At the MACE-MPA-0 (machine-learned potential) level, CoCu [R-3m] (remark: without LO-TO splitting) shows a highest-frequency Γ mode without LO–TO splitting of 251 1/cm.
When AsNb (I41md) is measured, the highest zone-centre phonon is 268 cm⁻¹ (at room temperature, by Raman spectroscopy, on a single crystal). According to PBE, AsNb [I41md] (remark: without LO-TO splitting) has a highest-frequency Γ mode without LO–TO splitting of 257 1/cm.
According to PBE, Tl2BrI [P4/mmm] (remark: without LO-TO splitting) has a highest-frequency Γ mode without LO–TO splitting of 54 1/cm.
According to SevenNet-0 (machine-learned potential), Al2LuO6Ti [P4/mmm] (remark: without LO-TO splitting) has a highest-frequency Γ mode without LO–TO splitting of 914 1/cm.
According to PET-OMat-S (machine-learned potential), PtCuAl [F-43m] (remark: without LO-TO splitting) has a highest-frequency Γ mode without LO–TO splitting of 254 1/cm.
In experiments on unstrained NbP (I41md), the highest zone-centre phonon is 391 cm⁻¹ (single crystal, Raman at room temperature). According to PBEsol, NbP [I41md] (+2.25% biaxial strain in (001), no Poisson relaxation) (remark: without LO-TO splitting) has a highest-frequency Γ mode without LO–TO splitting of 373 1/cm.
According to LDA, SiZr [Cmmm] (remark: without LO-TO splitting) has a highest-frequency Γ mode without LO–TO splitting of 335 1/cm.
According to PET-OMAD-S (machine-learned potential), a 2D sheet of BiSbSnTe4 (-1.5% in-plane biaxial strain) (remark: without LO-TO splitting) has a highest-frequency Γ mode without LO–TO splitting of 166 1/cm.
At the LDA level, NV [Fm-3m] (remark: without LO-TO splitting) shows a highest-frequency Γ mode without LO–TO splitting of 412 1/cm.
According to PBE, AlBN2 [Cm] ((001) biaxial strain, ε = -1%) (remark: without LO-TO splitting) has a highest-frequency Γ mode without LO–TO splitting of 1130 1/cm.
According to PET-OMAD-S+D3(BJ) (machine-learned potential), Sc2Si2Sr [P4mm] (remark: without LO-TO splitting) has a highest-frequency Γ mode without LO–TO splitting of 378 1/cm.
In the lab, unstrained AlAs (zinc blende, F-43m) shows a highest zone-centre phonon of 363 cm⁻¹ (Raman). At the PET-OMat-S (machine-learned potential) level, zincblende AlAs [F-43m] (same cell size and shape as GaAs) (remark: without LO-TO splitting) shows a highest-frequency Γ mode without LO–TO splitting of 343 1/cm.